Compound, Space group, System, Theory, Remark, Result, expt.
Cu6InGe, P4/mmm, -, PET-OMat-S (machine-learned potential), -, V/N 14 Å³/atom, -
Ti2Fe2Rh2ZnAl, P-4m2, -, BEEF-vdW, -, D(E) averaged from about 0.2 eV below to about 0.2 eV above EF 0.874 states/eV per atom; spin polarization near the Fermi level -31.84 %; maximum local spin moment 0.246 μB, -
2H-NbS2, P63/mmc, +1.5% biaxial strain in the (0001) plane, rev-vdW-DF2, -, V/N 19 Å³/atom, -
Hf3Ir2PdGaAl2, Amm2, -, GGA-PBEsol, -, D(E) averaged from about 0.2 eV below to about 0.2 eV above EF 0.436 states/eV per atom, -
Cd3CaO4, Cmmm, ε_biax = -0.5% in the (001) plane, B1WC, -, calculated band-gap energy 1.4 eV, -
NiCo2Sn2, Pmma, -, MACE-MPA-0 (machine-learned potential), without LO-TO splitting, maximum zone-center phonon frequency (no LO-TO splitting) 256 1/cm, -
Pb3STeSe, C2/m, ε_biax = +2.4% in the (100) plane, AM05, -, calculated band-gap energy 0.3 eV, -
AgGaSe2, P3m1, on the lattice of AgGaS2, HSE06 hybrid DFT, -, calculated minimum direct band gap 1.401 eV, "unstrained AgGaSe2 (I-42d): band gap 1.8 eV (powder, optical band gap)"
SrAg2CuF8, I-4, -, DFT-LDA, -, D(E) averaged from about 0.4 eV below to about 0.4 eV above EF 0.353 states/eV per atom; spin polarization near the Fermi level 17.44 %; maximum local spin moment 0.520 μB, -
Th3P4-type Hf3N4, -, "(110) in-plane biaxial strain of +3%, no out-of-plane cell relaxation", HSE06 hybrid DFT, -, calculated minimum direct band gap 1.974 eV; strain energy 25.91 meV per atom; average in-plane stress (σxx + σyy)/2 (tensile > 0) 10.88 GPa, "unstrained Hf3N4 (I-43d): band gap 1.8 eV (at an unstated temperature, by x-ray absorption and emission)"
SrPtSn2, Cmcm, -, PET-MAD-S 1.6 (machine-learned potential), -, enthalpy of formation -0.8 eV per atom, -
CoNiAgAl3, P4mm, -, PET-OMat-S (machine-learned potential), -, V/N 13 Å³/atom, -
ScZn2SbO6, R3, -, TASK, -, average electron effective mass 0.41 mₑ, -
ordered In0.5Ga0.25Al0.25N, Amm2, +0.5% uniaxial deformation along [100], revTPSS, -, calculated band-gap energy 0.5 eV, -
MgY2Ag, I-4m2, -, GGA-PBEsol, -, calculated band-gap energy 0.0 eV, -
Cd5HgS3Te3, Cm, ε_biax = -1.6% in the (001) plane, r2SCAN meta-GGA, -, calculated minimum direct band gap 0.601 eV, -
BaRu2Ge2, Fddd, under an applied pressure of 1.5 GPa, r2SCAN meta-GGA, -, V/N 21 Å³/atom, -
C4H8I4Sn, P-421c, under an applied pressure of 6 GPa, CHGNet 0.3.0+D3(BJ) (machine-learned potential), without LO-TO splitting, maximum zone-center phonon frequency (no LO-TO splitting) 3097 1/cm, -
famatinite Cu3SbS4, -, +1.6% uniaxial deformation along [110], r2SCAN-L, -, calculated band-gap energy 0.0 eV, "unstrained Cu3SbS4 (famatinite, I-42m): band gap 0.74 eV (298 K)"
Co3N, P6322, -, SCAN, -, D(E) averaged from about 0.2 eV below to about 0.2 eV above EF 0.856 states/eV per atom; spin polarization near the Fermi level -61.65 %; maximum local spin moment 1.282 μB, -
CaZrIrAl, F-43m, -, r2SCAN meta-GGA, doubtful, average electron effective mass 0.91 mₑ, -
Fe3Cu5, P2/m, -, r2SCAN meta-GGA, -, D(E) averaged from about 0.4 eV below to about 0.4 eV above EF 0.836 states/eV per atom; maximum local spin moment 3.030 μB, -
YScCu2O4, P-3m1, -3.6% biaxial strain in the (0001) plane, r2SCAN meta-GGA, -, average electron effective mass 0.94 mₑ, -
C18H16N2O4, P-1, -, PBEsol+D3(BJ), doubtful, average electron effective mass 3.02 mₑ, -